Calculated properties

Si₅C₃ (P4̄m2), at 1.5 GPa by r²SCAN => atomic volume 11.9 Å³/atom
ZrTiCoIn intermetallic (P4mm) by PET-OMat-S (machine-learned potential) (remark: without LO-TO splitting) => ω_max(Γ) 226 1/cm
Mn₆Co₇ intermetallic (R3̄m) by PBEsol (remark: doubtful: the run may have ended in a false, metastable or unconverged electronic or spin state) => DOS near EF (about ±0.4 eV) 1.474 states/eV per atom, spin polarization near the Fermi level -3.38 %, maximum site-projected spin moment 3.297 Bohr magnetons
rubidium yttrium thallium selenide RbY₂TlSe₄ (P6̄m2), +1% equibiaxial strain in (112̄0) by HSE06 (remark: doubtful) => CBM effective mass 0.71 m0
yttrium nickel tin oxide Y₂NiSnO₆ (P4/mmm) by PBEsol (remark: doubtful) => maximum site-projected spin moment 0.377 Bohr magnetons
fluorite calcium fluoride by HSE06 => atomic volume 13.6 Å³/atom [observed: volume = 13.50 Å³/atom (100 K, diffraction)]
In₃Ga₂P₂As₃ (Cm) by MACE-MPA-0 (machine-learned potential) => formation enthalpy -0.28 eV/atom
BaPbSn2O6 (Amm2), +1% biaxial strain in the (001) plane by r²SCAN (remark: doubtful) => mh* (harmonic average over directions) 1.353 m0
GaS (R-3m), +2% biaxial strain in the (10-10) plane, other dimensions held by vdW-DF => CBM effective mass 0.21 m0
Cd2SnGeP3As (Pm) by r²SCAN => calculated band gap 0.00 eV
titanium tungsten nitride Ti₂W₂N₃ (I4/mmm) by PET-OMat-S (machine-learned potential) => bulk modulus 304 GPa
strontium molybdenum oxide Sr₃MoO₆ (C2/m) by CHGNet 0.3.0 (machine-learned potential) => atomic volume 15.3 Å³/atom
Ti₅Ta intermetallic (P6̄2m), -2.4% uniaxial strain parallel to [0001] by PBEsol+SOC => atomic volume 16.8 Å³/atom
aluminum gallium oxide Al₃GaO₄ (C2), -2% equibiaxial strain in (001) by r²SCAN => mh* (harmonic average over directions) 1.058 m0, median photon energy of the optical transitions 7.587 eV, energy relative to the unstrained structure 11.16 meV/atom, average in-plane normal stress (+ tensile, − compressive) -6.931 GPa
Ag₅F₄Cl (I4/m) by HSE06 (remark: doubtful: it includes the strain energy of another functional's geometry) => formation enthalpy -0.98 eV/atom
cadmium tin oxide CdSn₃O₄ (I4mm) by rVV10 => mh* (harmonic average over directions) 0.815 m0
cadmium mercury zinc selenide Cd₃HgZn₄Se₈ (R3m) by r²SCAN => mh* (harmonic average over directions) 0.301 m0
Hf₃VFe₄ intermetallic (P4/mmm) by LDA => net magnetization 0.07 Bohr magnetons per atom
Ag₂InSbSe₄ (I4̄m2), -1% equibiaxial strain in (001) by PBEsol => DOS near EF (about ±0.2 eV) 0.263 states/eV per atom, energy relative to the unstrained structure 2.303 meV/atom, average in-plane normal stress (+ tensile, − compressive) -1.650 GPa
carbon disulfide (CS₂) (C2/c) by rVV10 => Hill shear modulus 3.83 GPa, Young's modulus (Voigt–Reuss–Hill average) 9.96 GPa, ν_VRH 0.301
Cu₂CdSiSe₄ (I4̄2m) by rSCAN => calculated band gap 0.73 eV
yttrium lutetium chromium oxide YLuCr₂O₈ (I4̄m2), AFM stacking of FM (001) layers by r²SCAN => DOS near EF (about ±0.4 eV) 0.372 states/eV per atom, maximum site-projected spin moment 0.974 Bohr magnetons, energy difference ΔE relative to the ferromagnetically initialised solution 33.88 meV per Cr atom
barium cobalt gallium arsenide BaCo₂GaAs (Cmme), nonmagnetic calculation by N12 => DOS near EF (about ±0.4 eV) 0.724 states/eV per atom
Mg₄Pd₆SnPb intermetallic (C2/m) by r²SCAN => formation enthalpy -0.63 eV/atom